First-principles data

Within GGA-PBE, Ga5AsSb4 (space group I-4m2) is found to have an a-axis length of 4.340 Å, a c of 30.50 Å, a crystal density of 5.265 g/cc, a mean nearest-neighbor separation of 2.641 Å, a minimum first-shell coordination distance d_min of Ga of 2.563 Å and a d_max from Ga to its first coordination shell of 2.677 Å.
Within MACE-MPA-0 (machine-learned potential), a two-dimensional (2D) nanosheet of TiSeTe (uniaxial ε = +1% along the shortest lattice translation) is found to have an E_strained − E_unstrained of 0.618 meV atom⁻¹ and a σ_2D (uniaxial, tensile positive) of 0.509 N/m.
Within PBE+D3(BJ), CdMgBr2I2 (space group Pmm2) is found to have a formation energy of -1.18 eV atom⁻¹.
SiCO4 (space group C2) was studied in LDA, where its formation energy equals -2.07 eV atom⁻¹.
Within GGA-PBE, CrNiF4 (space group Cmmm) (remark: not the ground state) is found to have a magnetization M of 0.85 μ_B/atom.
Within vdW-DF2, VPtSe2Te2 (space group P2/m) is found to have a near-Fermi-level density of states (DOS, window half-width ≈ 0.2 eV) of 0.593 states/eV per atom, a spin polarization around the Fermi energy of 39.72 % and a largest single-site spin moment (m_max) of 1.674 μ_B.
As measured, Si0.5Ge0.5 (diamond-type random alloy, Fd-3m) has a highest zone-centre phonon of 490 cm⁻¹ (film, 300 K, Raman scattering). SiGe (space group P-6m2) was studied in GGA-PBEsol (remark: without LO-TO splitting), where its highest optical phonon frequency at Γ equals 463 1/cm.
When unstrained Al2O3 (hR10, R-3c) is measured, the band gap is 8.7 eV (ceramic, >99% purity). alumina (space group R3m) (+2.4% uniaxial deformation along [0001]) was studied in HSE06@PBE, where its calculated energy gap equals 5.68 eV.
Within GGA-PBEsol, L12 VRh3 (+2.4% uniaxial deformation along [001]) is found to have a near-Fermi-level density of states (DOS, window half-width ≈ 0.2 eV) of 0.626 states/eV per atom, an average v_F of 4.650 10⁵ m/s, an E_strained − E_unstrained of 7.896 meV atom⁻¹ and a uniaxial stress σ (positive in tension) of 7.957 GPa.
As measured, PtSe2 (P-3m1) has a plasma energy of 1.09 eV (in the basal plane, 10 K, Drude-Lorentz fit to infrared conductivity). Within PBE+D3(BJ), CdI2-type platinum diselenide is found to have a near-Fermi-level density of states (DOS, window half-width ≈ 0.2 eV) of 0.242 states/eV per atom, an average v_F of 4.664 10⁵ m/s, an in-plane Drude plasma frequency of 3.090 eV, a bare c-axis plasma frequency ω_p,c of 2.626 eV, a directionally averaged resistivity–mean free path product of 28.08 10⁻¹⁶ Ω m² and a product of resistivity and electron mean free path in the ab plane of 26.62 10⁻¹⁶ Ω m².
RbMg2AsSe (space group I-4m2) (-0.5% biaxial strain in the (001) plane) was studied in GGA-PBEsol, where its lowest zone-center optical phonon frequency (negative if imaginary) equals 29.94 1/cm.
Within GLLB-SC, NaLi3Ta2Nb2O12 (space group Cm) (+3% biaxial strain in the (001) plane) is found to have a calculated energy gap of 6.09 eV.
A two-dimensional (2D) nanosheet of Sn4S2SeTe was studied in GGA-PBE (remark: doubtful), where its average electron effective mass equals 0.19 m₀.
Within GGA-PBE, K3ScI6 (space group Fm-3m) is found to have a crystal density of 3.170 g/cc, a mean nearest-neighbor separation of 3.237 Å, an a-axis length of 12.46 Å and an average nearest-neighbor distance at the 6-coordinate Sc site of 2.886 Å.
Cd5Se4Te (space group I-4m2) was studied in Stillinger-Weber (force field), where its G_H equals 27.71 GPa, its E_VRH equals 70.25 GPa, its C11 equals 87.39 GPa, its C12 equals 26.34 GPa, its C13 equals 36.12 GPa and its C33 equals 81.60 GPa.
Fe3Co2Pt (space group P4/mmm) was studied in WC, where its near-Fermi-level density of states (DOS, window half-width ≈ 0.2 eV) equals 0.680 states/eV per atom, its spin polarization around the Fermi energy equals -54.03 % and its largest single-site spin moment (m_max) equals 2.822 μ_B.
Measurements on Sn (I41/amd) find a volume of 27.06 Å³/atom (298 K, diffraction). beta-tin (space group I41/amd) was studied in PET-OMAD-S (machine-learned potential), where its atomic volume equals 26.8 Å3/atom.
Within PBE0@PBE, LuSi2TaO8 (space group I-4m2) (lattice fixed to that of LaSi2TaO8) is found to have a calculated lowest direct bandgap of 6.090 eV.
Heusler VMn2Al was studied in r²SCAN (remark: doubtful), where its K_0 equals 106 GPa.
Within GGA-PBEsol, HfTi3Si4 (space group Pmmm) is found to have a calculated energy gap of 0.00 eV.
CsCl-type ruthenium monosilicide (space group Pm-3m) was studied in GGA-PBEsol (remark: without LO-TO splitting), where its highest optical phonon frequency at Γ equals 238 1/cm.
TaSbSe5 (space group Cmcm) was studied in GGA-PBEsol, where its formation energy equals 0.02 eV atom⁻¹.
GeBi2Sb2Te7 (space group P-3m1) was studied in rVV10, where its atomic volume equals 34.0 Å3/atom.
Experimentally, ZnS (F-43m) has a bulk modulus of 77 GPa (zincblende). Within GGA-PBEsol, sphalerite (zinc sulfide) is found to have a K_0 of 80 GPa.
L12 TaCo3 was studied in GGA-PBE, where its near-Fermi-level density of states (DOS, window half-width ≈ 0.2 eV) equals 1.003 states/eV per atom and its average v_F equals 2.493 10⁵ m/s.
As measured, ZnO (P63mc) has a band gap of 3.37 eV (300 K). Within GGA-PBE, BCT-zinc oxide is found to have a calculated energy gap of 0.82 eV.
Within GGA-PBEsol, HfNb2TiC4 (space group C2/m) (-0.5% equibiaxial strain in (100)) is found to have an atomic volume of 11.0 Å3/atom.
Within GGA-PBE, BaPd2SbBi (space group Pmm2) is found to have a d_max from Pd to its first coordination shell of 2.825 Å.
WSiC2 (space group Cm) (uniaxial [100] strain of +1%, laterally clamped) was studied in GGA-PBEsol, where its E_strained − E_unstrained equals 1.444 meV atom⁻¹ and its uniaxial stress σ (positive in tension) equals 4.051 GPa.
MgPbZnS3 (space group P3m1) was studied in GGA-PBE, where its average electron effective mass equals 0.28 m₀.
In experiments on unstrained ZnSnP2 (chalcopyrite, I-42d), a = 5.65, c = 11.3 Å (298 K) and the density is 4.527 g/cm³ (X-ray). Within GGA-PBEsol, chalcopyrite-type zinc tin phosphide (-3% uniaxial deformation along [001]) is found to have an a-axis length of 5.682 Å, a c of 10.94 Å, a crystal density of 4.625 g/cc, a mean nearest-neighbor separation of 2.394 Å, a minimum first-shell coordination distance d_min of Sn of 2.510 Å and a d_max from Sn to its first coordination shell of 2.510 Å.
half-Heusler TiCoAs (space group F-43m) was studied in PET-OMAD-S (machine-learned potential) (remark: without LO-TO splitting), where its highest optical phonon frequency at Γ equals 280 1/cm.